When ScAg2Al3 in P6/mmm is calculated with PET-OMat-S (machine-learned potential), the volume is 18.3 Å³/atom.

When Ti2Ni2GeSi in P4mm is calculated with r2SCAN meta-GGA, the density of states within about 0.2 eV of the Fermi level is 0.482 states/eV per atom, the Drude plasma energy (mean over directions) is 2.136 eV, the Drude plasma energy (in the basal plane) is 2.159 eV, the Drude plasma energy (along c) is 2.091 eV, the resistivity times mean free path, ρλ (mean over directions) is 27.80 10⁻¹⁶ Ω m² and the resistivity times mean free path, ρλ (in the basal plane) is 30.14 10⁻¹⁶ Ω m².

When Sc4O2SbTe in P-6m2 is calculated with DFT (PBEsol), the elastic constant C33 is 198.5 GPa, the elastic constant C44 is 84.87 GPa, the Poisson's ratio (Hill average) is 0.305, the longitudinal speed of sound in a polycrystal is 5.545 km/s, the transverse speed of sound in a polycrystal is 2.939 km/s and the elastic Debye temperature is 384.7 K.

We ran r2SCAN meta-GGA on Ag2SiS3 in Cc (-2% uniaxial deformation along [010]) and found that its lowest optical phonon at the zone centre (negative if imaginary) is 25.17 cm⁻¹, its mean electronic relative permittivity is 6.267 and its long-wavelength refractive index (mean over directions) is 2.503.

When HfN in P63/mmc (in the unit cell of NbN) is calculated with WC, the density of states within about 0.2 eV of the Fermi level is 0.307 states/eV per atom and the mean Fermi velocity is 5.459 10⁵ m/s.

When HgZn2SeTe2 in Imm2 (-0.5% uniaxial deformation along [010]) is calculated with r2SCAN meta-GGA, the calculated smallest direct gap is 0.646 eV.

When LuSi in Cmcm is calculated with SCAN, the density of states within about 0.2 eV of the Fermi level is 0.422 states/eV per atom and the mean Fermi velocity is 5.327 10⁵ m/s.

When MgV2O6 in C2/m ((001) in-plane biaxial strain of +1.6%) is calculated with LAK (remark: doubtful: this method may have relaxed the cell to another structure than the given one), the calculated smallest direct gap is 3.146 eV.

We ran DFT (PBEsol) on SnGe9 in Cm and found that its bulk modulus is 64 GPa.

We ran DFT (PBEsol) on MgO2 in Pa-3 ((001) in-plane biaxial strain of -1%) (remark: without LO-TO splitting) and found that its top optical phonon is 913 cm-1.

When monoclinic wolframite ScNbO4 (+2% uniaxial deformation along [001]) is calculated with HISS, the calculated smallest direct gap is 6.026 eV, the energy relative to the unstrained cell is 3.418 meV/atom and the uniaxial stress, positive in tension is 4.833 GPa. As measured, unstrained ScNbO4 (monoclinic wolframite-type, P2/c) has a band gap of 4.8 eV (powder, UV-vis diffuse reflectance).

We ran HSE06 hybrid DFT on PbBiO2F in P21/m and found that its calculated band gap is 3.27 eV.

When NbAuZn in Cmcm is calculated with MACE-MPA-0 (machine-learned potential) (remark: doubtful: it relaxed to a cell whose proportions differ from the given one's by over 8%), the lowest optical phonon at the zone centre (negative if imaginary) is -35.94 cm⁻¹.

When Tl5Cl2Br3 in C2/m is calculated with r2SCAN meta-GGA, the volume is 35.6 Å³/atom.

When Ni2Ga in I4/mcm (at 8 GPa) is calculated with r2SCAN meta-GGA, the density of states within about 0.2 eV of the Fermi level is 0.659 states/eV per atom.

We ran PBEsol+D3 on Mg2AlGa3O8 in R-3m (applied [11-20]–[1-100] shear of +1.5%) and found that its calculated smallest direct gap is 3.408 eV.

We ran HSE06 hybrid DFT on SiC in P3m1 ((11-20) in-plane biaxial strain of +1.5%) (remark: without LO-TO splitting) and found that its top optical phonon is 926 cm-1. Experimentally, unstrained SiC (3C (zinc blende), F-43m) has a highest zone-centre phonon of 797.5 cm⁻¹ (292 K, FTIR reflectance).

When β-cristobalite SiO2 in I-42d (applied [110]–[001] shear of +2.4%) is calculated with r2SCAN meta-GGA, the mean distance to the nearest neighbour is 1.612 Å, the shortest distance from O to its first shell of neighbours is 1.612 Å and the longest distance from O to its first shell of neighbours is 1.613 Å.

We ran r2SCAN meta-GGA on HfNb2Mo in P4/mmm and found that its density of states within about 0.2 eV of the Fermi level is 1.169 states/eV per atom and its mean Fermi velocity is 4.277 10⁵ m/s.

We ran MS0 on Ti4Ni3PtGe4 in P-43m and found that its energy of mixing from TiPtGe and TiNiGe in the F-43m structure is 20.64 meV/atom.

We ran r2SCAN meta-GGA on Sn2Ge7Si3 in P3m1 and found that its calculated band gap is 0.00 eV.

When CaMg3Ta2N6 in P1 (on the lattice of CaMg3As2N6) is calculated with DFT (PBEsol) (remark: without LO-TO splitting), the top optical phonon is 916 cm-1.

When In4P2AsSb in P3m1 is calculated with GFN1-xTB (tight binding), the volume is 28.6 Å³/atom.

We ran TASK on LiCa2AlO4 in I-42m and found that its mean electron mass is 0.53 m_e.

When Sc3PtO in Pm-3m is calculated with DFT-LDA, the energy of formation is -1.93 eV/atom.

When CsYSeTe in R3m is calculated with DFT (PBEsol), the hole mass (harmonic mean over directions) is 0.366 m_e, the shear modulus (Hill average) is 20.08 GPa, the Young's modulus (Hill average) is 50.30 GPa, the elastic constant C11 is 59.63 GPa and the elastic constant C12 is 17.02 GPa.

When PdCu in R-3m is calculated with DFT (PBEsol), the phonon-limited resistivity at 300 K is 2.7 μΩ cm. In the lab, PdCu (Pm-3m) shows a resistivity of 5.48 μΩ cm (polycrystal, 295 K, resistometry).

We ran r2SCAN meta-GGA on FeB in Cmcm ((001) in-plane biaxial strain of -1.2%) and found that its lattice constant a is 2.871 Å, its lattice constant b is 7.503 Å, its lattice constant c is 2.943 Å, its density is 6.984 g/cm³, its mean distance to the nearest neighbour is 1.960 Å and its shortest distance from Fe to its first shell of neighbours is 2.140 Å. When FeB (Cmcm) is measured, a = 2.951, b = 7.564, c = 2.953 Å (powder, X-ray diffraction, on the paper's own axes). When unstrained FeB (Pnma) is measured, the density is 6.75 g/cm³.

We ran DFT (PBEsol) on Sn in P21/m and found that its volume is 36.0 Å³/atom. Experiment gives Sn (I41/amd) a volume of 27.06 Å³/atom (298 K, diffraction).

We ran r2SCAN meta-GGA on MgZnSeTe in R3m (+1.6% biaxial strain in (0001), no Poisson relaxation) and found that its energy relative to the unstrained cell is 4.989 meV/atom and its mean in-plane stress, positive in tension is 1.814 GPa.

We ran DFT (PBEsol) on Pb2HgSn3Se6 in C2/m (remark: doubtful: the gap is so narrow that the bands may be inverted) and found that its mean electron mass is 0.15 m_e.

When NiWF6 in R-3 is calculated with r2SCAN meta-GGA, the energy of formation is -2.47 eV/atom.